Al3CuCo in P3m1, No. 156 was studied in PET-OMat-S (machine-learned potential) (remark: without LO-TO splitting), where its highest optical phonon frequency at Γ equals 369 cm⁻¹.
Within DFT-LDA, CdAs2O6 in P-31m, No. 162 (+2.25% [0001] uniaxial strain) is found to have a cell volume per atom of 11.1 Å³/atom. Experiment gives unstrained CdAs2O6 (P-31m) a volume of 10.91 Å³/atom (293 K, diffraction).